DFT results

TaIrSi [F-43m], -2.25% biaxial strain in the (001) plane; DFT-HSE06; calculated band gap 1.05 eV
thallium(I) telluride (Tl2Te) [No. 12], on the lattice of In2Te; DFT-r2SCAN; calculated band gap 0.00 eV
Na2AgAsSe4 [No. 82]; r2SCAN+D3(BJ); calculated band gap 0.93 eV
BaZn2InSn [No. 119]; DFT-HSE06; calculated band gap 0.00 eV
MgHgSe2 [No. 31]; MN15-L; calculated band gap 1.03 eV
Y3PdAg2 [No. 164]; DFT (LDA); calculated band gap 0.00 eV
Rh2Sn3Pb [No. 42], at 3 GPa; r2SCAN+SOC; calculated band gap 0.00 eV
Ga4NP2As [No. 8]; vdW-DF-cx; calculated band gap 0.00 eV
cubic antiperovskite Ca3GeO [Pm-3m], at 4 GPa; DFT-r2SCAN; calculated band gap 0.15 eV; vs observed: Ca3GeO (Imma): optical gap = 0.8 eV (from a Tauc plot for a direct gap, at room temperature, by diffuse reflectance, on a pressed powder)
Sc3InN4 [No. 65], +4.5% biaxial strain in the (001) plane; DFT-HSE06; calculated band gap 1.62 eV
BaRhO6I [No. 149]; PBEsol+DMFT; calculated band gap 2.54 eV
InSiS3 [No. 162]; r2SCAN+D3(BJ); calculated band gap 1.66 eV